PBEsol gives 2H-SiC a m<sub>h</sub>* (harmonic average over directions) of 0.719 m_e. In experiments on SiC (6H, P63mc), the hole mass is 1 m_e.
PBEsol on HSE06 bands with spin–orbit coupling gives zinc-blende CdS [F-43m] an isotropic average of the electron mobility at room temperature of 386.6 cm2/V·s and a μ<sub>h</sub> (300 K, directional average) of 29.88 cm2/V·s. In the lab, it shows an electron mobility of 20 cm²/(V s) (sphalerite). In the lab, CdS (hexagonal, P63mc) shows a hole mobility of 50 cm²/(V s) (300 K, highest reported).
PBE predicts that perovskite KMgF3 [Pm-3m] has a polycrystalline shear modulus in the Voigt-Reuss-Hill approximation of 43.06 GPa, a Young's modulus (Voigt–Reuss–Hill average) of 106.3 GPa, a second-order elastic constant C<sub>11</sub> of 122.5 GPa, a second-order elastic constant C<sub>12</sub> of 38.62 GPa, a second-order elastic constant C<sub>44</sub> of 43.83 GPa and a Poisson's ratio (Hill) of 0.234. When it is measured, the shear modulus is 48.75 GPa (perovskite, single crystal, 293 K, Hill average of single-crystal constants, ultrasonic pulse), the C11 is 138 GPa, the C12 is 44.1 GPa (298 K, ultrasonic pulse superposition), the C44 is 49.83 GPa and the Poisson's ratio is 0.234 (cubic perovskite, 298 K, Hill average of single-crystal elastic constants, ultrasonic pulse).
HSE06@PBE predicts that zinc-blende InP [F-43m] (+1.5% biaxial strain in the (111) plane, other dimensions held) has a calculated bandgap of 1.07 eV. Experiment gives unstrained InP (zincblende, F-43m) a band gap of 1.34 eV (300 K, direct).
PBE gives rock-salt BaS [Fm-3m] (-1.5% biaxial strain in the (111) plane) a volume of 33.5 Å3/atom. In experiments on unstrained BaS (Fm-3m), the volume is 32.58 Å³/atom (diffraction).
LDA predicts that HfPd<sub>2</sub>Li [Fm-3m] has a volume of 15.2 Å3/atom.
SevenNet-l3i5 (machine-learned potential) gives MoWAl6 [P4/mmm] a lowest ω<sub>opt</sub>(Γ) (< 0 if imaginary) of 99.96 cm⁻¹.
SCAN gives TiNiGe [F-43m] (using the TiNiSn cell parameters) a net magnetic moment μ of 0.00 μB/atom.
PBEsol predicts that tetragonal PbTiO<sub>3</sub> (-1% (001) biaxial strain) has a volume of 12.9 Å3/atom. Experimentally, unstrained PbTiO3 (P4mm) has a volume of 12.68 Å³/atom (298 K, diffraction).
r2SCAN predicts that fcc Al (+1.5% (001) biaxial strain) has a density of states N(E) averaged over approximately E<sub>F</sub> ± 0.2 eV of 0.359 states/eV per atom, an average Fermi velocity of 15.46 10⁵ m/s, a direction-averaged ω<sub>p</sub> of 12.38 eV, an ω<sub>p</sub> (basal plane) of 12.48 eV, a bare c-axis plasma frequency ω<sub>p</sub>,c of 12.19 eV and a bulk resistivity × MFP, directional mean of 5.322 10⁻¹⁶ Ω m². As measured, unstrained Al (Fm-3m) has a plasma energy of 15.3 eV (Drude fit to optical data), a plasma energy of 15 eV, a plasma energy of 12.5 eV (298 K, intraband Drude strength, optical) and a product of resistivity and mean free path of 7.6 10⁻¹⁶ Ω m² (single crystal, by Fuchs' model, residual resistivity against thickness).
revPBE predicts that fcc Ag (-0.75% (001) biaxial strain) has a ρλ along the c-axis of 8.673 10⁻¹⁶ Ω m².
PET-OMAD-S (machine-learned potential) gives ordered Ga<sub>0.75</sub>Al<sub>0.25</sub>As [P-4m2] a K<sub>0</sub> of 64 GPa.
PET-MAD-S 1.6 (machine-learned potential) predicts that LaYO<sub>3</sub> [P3m1] (at 1.5 GPa) has an average lattice thermal conductivity at room temperature of 3.713 W/m·K, a phonon thermal conductivity perpendicular to the c-axis at room temperature of 3.826 W/m·K, a lattice contribution to the c-axis thermal conductivity at room temperature of 3.487 W/m·K and a mean phonon thermal conductivity κ<sub>ph</sub> at room temperature, excluding phonon-isotope scattering of 3.714 W/m·K.
LDA predicts that antifluorite Rb<sub>2</sub>S (at 2 GPa) has a volume of 32.8 Å3/atom. In experiments on Rb2S (Fm-3m) at ambient pressure, the volume is 37.31 Å³/atom (diffraction).
PBEsol predicts that MgAl2GeN4 [I-4] has a K<sub>0</sub> of 183 GPa.
LDA predicts that AlB2-type NbB<sub>2</sub> (under uniaxial strain of -0.5% in the [0001] direction) has a calculated bandgap of 0.00 eV. As measured, unstrained NbB2 (AlB2 type, P6/mmm) has a band gap of 0 eV (a metal, no gap).
PBEsol predicts that SrGaSnH [P3m1] has a m<sub>h</sub>* (harmonic average over directions) of 0.070 m_e, a polycrystalline shear modulus in the Voigt-Reuss-Hill approximation of 33.85 GPa, a Young's modulus (Voigt–Reuss–Hill average) of 80.94 GPa, a second-order elastic constant C<sub>11</sub> of 117.2 GPa and a second-order elastic constant C<sub>12</sub> of 29.45 GPa.
PBE predicts that body-centered cubic Rb (at 4.5 GPa) has a density of states N(E) averaged over approximately E<sub>F</sub> ± 0.2 eV of 0.860 states/eV per atom, an average Fermi velocity of 6.196 10⁵ m/s, a direction-averaged ω<sub>p</sub> of 4.330 eV and a bulk resistivity × MFP, directional mean of 17.30 10⁻¹⁶ Ω m². Measurements on Rb (Im-3m) at ambient pressure find a plasma energy of 3.65 eV (from optical plasma edge, core polarisation neglected).
PBEsol predicts that Sb<sub>2</sub>AlNAs<sub>2</sub> [I-4m2] has a lowest ω<sub>opt</sub>(Γ) (< 0 if imaginary) of -121.4 cm⁻¹.
PBEsol on HSE06 bands with spin–orbit coupling gives ordered In<sub>0.5</sub>Al<sub>0.5</sub>P [P-4m2] (under uniaxial strain of -1.6% in the [110] direction) an isotropic average of the electron mobility at room temperature of 350.0 cm2/V·s, an electron mobility along the stress direction at room temperature of 169.5 cm2/V·s, an average electron mobility perpendicular to the stress at room temperature of 440.2 cm2/V·s, a μ<sub>h</sub> (300 K, directional average) of 262.9 cm2/V·s, a hole mobility along the stress direction at room temperature of 342.6 cm2/V·s and a 300 K mobility of holes averaged over directions perpendicular to the stress of 223.1 cm2/V·s. Experiment gives In0.5Al0.5P (alloy, F-43m) an electron mobility of 400 cm²/(V s) (1e+17 carriers per cm³, 300 K, n-type, Se-doped).
LDA predicts that TiRuCN [P4/mmm] has a calculated bandgap of 0.00 eV.
rev-vdW-DF2 predicts that ordered Si<sub>0.5</sub>Ge<sub>0.25</sub>Sn<sub>0.25</sub> [Pmm2] has a calculated bandgap of 0.00 eV.
MACE-MPA-0 (machine-learned potential) gives SrSnP [P4/nmm] an enthalpy of formation of -0.76 eV atom⁻¹.
PBEsol predicts that GaBPSb [P3m1] has a volume of 18.9 Å3/atom.